1. Co₂CdF₆ [P3̄1m, trigonal]: r²SCAN magnetic moment per atom 0.67 Bohr magnetons per atom
2. Al₃CuCo [R3m, rhombohedral], (112̄0) surface plane, slab thickness = 6.8 Å: GGA-PBEsol magnetic moment per atom 0.23 Bohr magnetons per atom
3. B2 CoSc, (110) surface plane, slab thickness = 10.9 Å: LDA magnetic moment per atom 0.00 Bohr magnetons per atom
4. VRbBr₃ [P6₃/mmc, hexagonal], (101̄0) surface plane, slab thickness = 6.3 Å: r²SCAN magnetic moment per atom 0.60 Bohr magnetons per atom
5. In₄IrSc₅ [P4/mmm, tetragonal]: GGA-PBEsol magnetic moment per atom 0.04 Bohr magnetons per atom
6. BiNiO₄ [I4₁md, tetragonal], (110) surface plane, slab thickness = 9.5 Å: HISS magnetic moment per atom 0.17 Bohr magnetons per atom
7. MnAg₃F₇ [Cm, monoclinic]: HSE06 magnetic moment per atom 0.27 Bohr magnetons per atom
8. UPS [P4/nmm, tetragonal]: TM magnetic moment per atom 0.72 Bohr magnetons per atom; vs measured: saturation moment per atom 0.3433 μB (single crystal, 20 K, vibrating-sample magnetometry)
9. LaFeF6 [Fm-3m], (001) surface, 12.8 Å film: EV93 magnetic moment per atom 0.46 Bohr magnetons per atom
10. Rb3Mn2Br7 [I4/mmm], (001) surface, 13.6 Å film: HISS (remark: not the ground state) magnetic moment per atom 0.83 Bohr magnetons per atom
11. Pt2Co3Ni2Al7 [P2/m]: BEEF-vdW magnetic moment per atom 0.18 Bohr magnetons per atom
12. Co4Ni3 [Immm], (100) surface, 4.9 Å film: vdW-DF2 magnetic moment per atom 1.25 Bohr magnetons per atom
13. Bi₂MnMgS₄Br₂ [C2/m, monoclinic], (010) surface plane, slab thickness = 7.8 Å: HSE06 (remark: not the ground state) magnetic moment per atom 0.50 Bohr magnetons per atom
14. Ag₃MnSe₄ [I4̄2m, tetragonal]: AM05 magnetic moment per atom 0.26 Bohr magnetons per atom
15. NiPtMoMn [Pmmm, orthorhombic]: WC (remark: doubtful) magnetic moment per atom 0.26 Bohr magnetons per atom
16. Cu₂PrSi₂ [I4/mmm, tetragonal], (100) surface plane, slab thickness = 4.0 Å: r²SCAN magnetic moment per atom 0.46 Bohr magnetons per atom